Calculated properties

Calculations on PbGe2SiO8 in C2 with DFT (PBE) (remark: without LO-TO splitting) yield a highest Γ-point phonon frequency of 1007 1/cm.

Calculations on ordered PbS0.5Se0.25Te0.25 in I-4m2, No. 119 with MACE-MPA-0 (machine-learned potential) (remark: without LO-TO splitting) yield a highest Γ-point phonon frequency of 185 1/cm.

With PET-OMat-S (machine-learned potential), we obtain for Co4NiSi10 in I4/m, No. 87 (remark: without LO-TO splitting) a highest Γ-point phonon frequency of 386 1/cm.

With vdW-DF-cx, we obtain for CaAl2 in P6/mmm (started as P6/mmm) (remark: without LO-TO splitting) a highest Γ-point phonon frequency of 352 1/cm.

With SevenNet-l3i5 (machine-learned potential), we obtain for alpha-MnS in Fm-3m, No. 225 (under 6 GPa pressure) (remark: not the ground state; without LO-TO splitting) a highest Γ-point phonon frequency of 249 1/cm. In experiments on MnS (rock salt, Fm-3m) at ambient pressure, the highest zone-centre phonon is 185 cm⁻¹ (infrared reflectance).

Calculations on ordered Ga0.5Al0.5As0.25Sb0.75 in R3m, No. 160 (-2.25% uniaxial deformation along [0001], cell otherwise fixed) with DFT (r2SCAN) (remark: without LO-TO splitting) yield a highest Γ-point phonon frequency of 347 1/cm.

With DFT (PBEsol), we obtain for ordered SnS0.5Se0.5 in R-3m, No. 166 (at the lattice parameters of Pb2SSe) (remark: without LO-TO splitting) a highest Γ-point phonon frequency of 164 1/cm.

Calculations on TiF2Br2 in Cmmm, No. 65 ((010) in-plane biaxial strain of +1.6%, no out-of-plane cell relaxation) with MACE-MPA-0+D3(BJ) (machine-learned potential) (remark: without LO-TO splitting) yield a highest Γ-point phonon frequency of 347 1/cm.